{"compound": "tetragonal lead(II) titanate", "lab value": "volume = 12.63 Å³/atom (diffraction)", "method": "GGA-PBEsol", "average volume per atom [A^3/atom]": 12.6}
{"compound": "hexagonal ScTaFe4", "space_group": "P-6m2, no. 187", "system": "moments aligned ferromagnetically", "lab value": "ScTaFe4 (alloy, P63/mmc): ordered moment = 0.38 μB (for Fe, 1.5 K, neutron powder diffraction)", "method": "r²SCAN", "electronic density of states near the Fermi level (within about 0.4 eV) [states/eV per atom]": 0.499, "electron spin polarization in an energy window around E_F [%]": 17.47, "largest single-site spin moment (m_max) [μ_B]": 2.563}
{"compound": "trigonal ScGe2SbTe5", "space_group": "P3m1, no. 156", "system": "+1% equibiaxial strain in (0001)", "method": "rev-vdW-DF2", "remark": "doubtful", "conduction-band effective mass [m₀]": 0.27}
{"compound": "orthorhombic ZrTiSi2", "space_group": "Pmn21, no. 31", "system": "-0.8% equibiaxial strain in (001)", "method": "GGA-PBE", "maximum first-shell bond length around zirconium [Å]": 2.941, "strain along the (001) plane normal [%]": 0.411}
{"compound": "Mo6CoAg", "space_group": "Pm-3", "method": "r²SCAN+rVV10", "electronic density of states near the Fermi level (within about 0.2 eV) [states/eV per atom]": 0.804, "electron spin polarization in an energy window around E_F [%]": -14.50, "largest single-site spin moment (m_max) [μ_B]": 1.775}
{"compound": "monoclinic W4S5Se3", "space_group": "Pm, no. 6", "method": "r²SCAN+D3(BJ)", "hole conductivity effective mass (directional harmonic mean) [m₀]": 0.722}
{"compound": "alpha-quartz-type carbon dioxide", "system": "pressure: 10 GPa", "method": "HSE06@PBE", "calculated E_g [eV]": 8.72}
{"compound": "In2SeS", "system": "sheet, +4.8% uniaxial strain along a shortest lattice vector", "method": "HSE06@PBE", "calculated E_g [eV]": 1.91}
{"compound": "tetragonal strontium copper tungstate", "space_group": "I4/m, no. 87", "system": "uniaxially strained by -3% along [100]", "method": "SevenNet-0 (machine-learned potential)", "strain-induced change in total energy [meV atom⁻¹]": 5.231, "uniaxial normal stress (compression negative) [GPa]": -4.360}
{"compound": "2H-SiGe", "method": "LDA (VWN)", "calculated lowest direct bandgap [eV]": 0.275}
{"compound": "trigonal MgCdHgSe3", "space_group": "P3m1, no. 156", "method": "GGA-PBE", "calculated lowest direct bandgap [eV]": 0.306}
{"compound": "tetragonal Hg4TeSe2S", "space_group": "P-42m, no. 111", "method": "r²SCAN", "average volume per atom [A^3/atom]": 30.2}
{"compound": "tetragonal Cd2ZnSSe2", "space_group": "I-4m2, no. 119", "method": "LDA", "conduction-band effective mass [m₀]": 0.06}
{"compound": "rhombohedral TaWMoN3", "space_group": "R3, no. 146", "system": "-1.5% equibiaxial strain in (0001)", "method": "optB88-vdW", "electronic density of states near the Fermi level (within about 0.2 eV) [states/eV per atom]": 0.494, "strain-induced change in total energy [meV atom⁻¹]": 10.29, "average in-plane normal stress (+ tensile, − compressive) [GPa]": -10.72}
{"compound": "LuAlO3", "space_group": "R-3c", "system": "on the lattice of ScAlO3", "method": "r²SCAN", "calculated E_g [eV]": 6.37}
{"compound": "FeCu3", "space_group": "P4/mmm", "method": "r²SCAN", "total magnetic moment per atom [μB/atom]": 0.72}